Simulation summary

ZnCdS2 (P3m1), under biaxial strain of +4.5% in the (11-20) plane, other dimensions fixed | PBEsol+D3 | effective mass of electrons 0.12 m_e
In3Y2BN6 (Cm) | PBE | crystallographic density D_x 5.714 g/cc | mean NN distance 2.002 angstrom | lattice constant a 12.31 angstrom | length of lattice vector b 3.710 angstrom | lattice parameter c 7.911 angstrom | β (conventional cell) 96.78 degrees
Ta2C (Pbcn) | PBEsol | E_f -0.6 eV per atom [experiment: Ta2C (P-3m1): formation enthalpy -197.5 kJ/mol, or -0.6823 eV/atom (298 K)]
NbS2, 2D sheet, lattice fixed to that of MoS2 | PBEsol | D(E) averaged from about 0.2 eV below to about 0.2 eV above E_F 0.804 states/eV per atom
Sc2GaAlO6 (R3) | r²SCAN0 | calculated E_g (direct) 7.800 eV
CrZrTiN3 (I4mm) | PBE | E_f -1.2 eV per atom
La2GeSiO7 (Cm) | PBEsol | incompressibility 108 GPa
rock-salt NbN, under an applied pressure of 10 GPa | PBEsol | volume 10 Å³ per atom [experiment: NbN (Fm-3m) at ambient pressure: volume 10.52 Å³/atom (diffraction)]
Al3NPAs (P3m1), under uniaxial strain of +2.4% in the [0001] direction, other dimensions fixed | PBEsol | strain-induced change in total energy 5.647 meV atom⁻¹ | uniaxial stress (+ tensile, − compressive) 4.298 GPa
Cd2HgS3 (P3m1) | r2SCAN | incompressibility 60 GPa
Ag3LiO2 (R-3m), under an applied pressure of 7.5 GPa | SevenNet-0 (machine-learned potential) | volume 15 Å³ per atom [experiment: Ag3LiO2 (Ibam) at ambient pressure: volume 14.10 Å³/atom (diffraction)]
Tl2ClBr (P4/mmm) | PET-MAD-S 1.6 (machine-learned potential) | Hill shear modulus 8.66 GPa | Young's modulus (Voigt–Reuss–Hill average) 23.02 GPa | elastic constant C11 41.33 GPa | elastic constant C12 13.12 GPa | elastic constant C13 13.21 GPa | elastic constant C33 41.18 GPa
ZrSi4C5 (P3m1) | PET-MAD-S 1.6 (machine-learned potential) | elastic constant C11 394.3 GPa | elastic constant C12 95.51 GPa | elastic constant C13 66.04 GPa | elastic constant C33 456.3 GPa | elastic constant C44 -60.89 GPa
monoclinic WZnO4, uniaxial strain ∥ [100]: +0.75% | PBEsol | lowest optical-branch frequency at the BZ center (negative for an imaginary mode) 90.40 1/cm | average ε_∞ 5.447 | long-wavelength index of refraction (isotropic average) 2.334 [experiment: unstrained WZnO4 (P2/c): refractive index 2.2]
Hf2NbN3 (P-3m1), +4.5% uniaxial strain along [0001] | PBEsol | D(E) averaged from about 0.2 eV below to about 0.2 eV above E_F 0.330 states/eV per atom | uniaxial stress (+ tensile, − compressive) 14.26 GPa
PbGeSi2O8 (Pm) | PBE | E_f -1.8 eV per atom
GeAl (Cmmm) | rev-vdW-DF2 (remark: doubtful: it includes the strain energy of another functional's geometry) | E_f 0.2 eV per atom
NbCrS4 (Cmmm) | PBEsol | net spin moment 0.4 Bohr magnetons per atom
Nb4Li2O11 (C2/m) | PBEsol | E_f -2.6 eV per atom
Al8P3As5 (R3m), under biaxial strain of +2% in the (0001) plane, other dimensions fixed | PBEsol | calculated E_g 1.3 eV
PdNi (R-3m) | WC (remark: doubtful: it includes the strain energy of another functional's geometry) | energy relative to the P4/mmm phase 32.98 meV atom⁻¹
ZnSn2O3 (C2/m), biaxial ε_∥ = +2%, (001) plane | HSE06@PBE | calculated E_g (direct) 2.411 eV
bct Sn (I4/mmm) | LDA | θ_D from elastic constants 151.9 K [experiment: Sn (I41/amd): Debye temperature 200 K (low-temperature value)]
InTe, 2D sheet, lattice fixed to that of InSe | HSE06@PBE | E_vac − E_CBM 3.4 eV
c-BN | r2SCAN | incompressibility 393 GPa [experiment: bulk modulus 369 GPa (cubic)]
CdSnO2 (P4/nmm) | PBE+D3(BJ) | volume 16 Å³ per atom
Ga2NP (P-6m2) | rev-vdW-DF2 | volume 18 Å³ per atom
Ga2CrMn (Fm-3m) | r²SCAN+rVV10 | net spin moment 1.2 Bohr magnetons per atom
OsV6Ge (Pm-3) | AM05 | E_f -0.4 eV per atom
W3Hf3C5 (Cm), under biaxial strain of +1.5% in the (001) plane, other dimensions fixed | PBE | D(E) averaged from about 0.4 eV below to about 0.4 eV above E_F 0.371 states/eV per atom
Hf3Co3GeSi2 (P-6) | SevenNet-l3i5 (machine-learned potential) | Hill shear modulus 59.41 GPa | Young's modulus (Voigt–Reuss–Hill average) 160.3 GPa | elastic constant C11 236.8 GPa | elastic constant C12 130.3 GPa | elastic constant C13 153.0 GPa | elastic constant C33 251.1 GPa
Ge3Si3N8 (Cc) | WC | calculated E_g (direct) 3.438 eV